Simulation summary

crystal & space group & system & experiment & theory & remark & result \\
\hline
NbH & I4/mmm & -1.5% biaxial strain in the (001) plane & - & PBEsol & - & density of states within about 0.2 eV of the Fermi energy 0.552 states/eV per atom; avg. Fermi velocity vF 4.756 10⁵ m/s; ΔE vs. the undeformed cell 2.458 meV/atom; average in-plane stress (tensile positive) -1.971 GPa \\
In2GaAlSb4 & P3m1 & - & - & PET-MAD-S 1.6 (machine-learned potential) & - & formation enthalpy -0.21 eV atom⁻¹ \\
RuSe2 & Pa-3 & - & - & HSE06@PBE & - & calculated minimum direct energy gap 1.187 eV \\
GeSiC2 & P3m1 & +2.4% biaxial strain in the (11-20) plane & - & PBEsol & - & lowest ω_opt(Γ) (< 0 if imaginary) 201.2 cm^-1 \\
orthorhombic Ti2N2O & Cmc21 & - & - & PBEsol & - & lowest ω_opt(Γ) (< 0 if imaginary) 107.4 cm^-1; orientationally averaged electronic relative permittivity εr,∞ 6.026; mean long-wavelength refractive index 2.455 \\
ScTaO4 & P-4m2 & at 2.5 GPa & - & LAK & - & directionally averaged hole effective mass (harmonic mean) 1.181 m₀ \\
TiMoN2 & P63/mmc & - & - & WC & - & density of states within about 0.2 eV of the Fermi energy 0.595 states/eV per atom \\
monoclinic InB4P5 & Cm & - & - & PBE+D3(BJ) & - & density of states within about 0.2 eV of the Fermi energy 0.083 states/eV per atom \\
SnHfO4 & P-421m & - & - & LAK & - & directionally averaged hole effective mass (harmonic mean) 1.746 m₀ \\
trigonal SnSSe & P3m1 & - & SnSSe (alloy, P-3m1): band gap = 1.59 eV (nanostructure, diffuse reflectance) & PBE+D3(BJ) & - & calculated energy gap 0.52 eV \\
LiPd2Cu & Fm-3m & - & - & PBE & doubtful & density of states within about 0.2 eV of the Fermi energy 0.425 states/eV per atom; avg. Fermi velocity vF 2.744 10⁵ m/s \\
trigonal CdMgSe2 & P3m1 & fixed MgCdS2 cell & - & PBE & - & calculated minimum direct energy gap 1.685 eV \\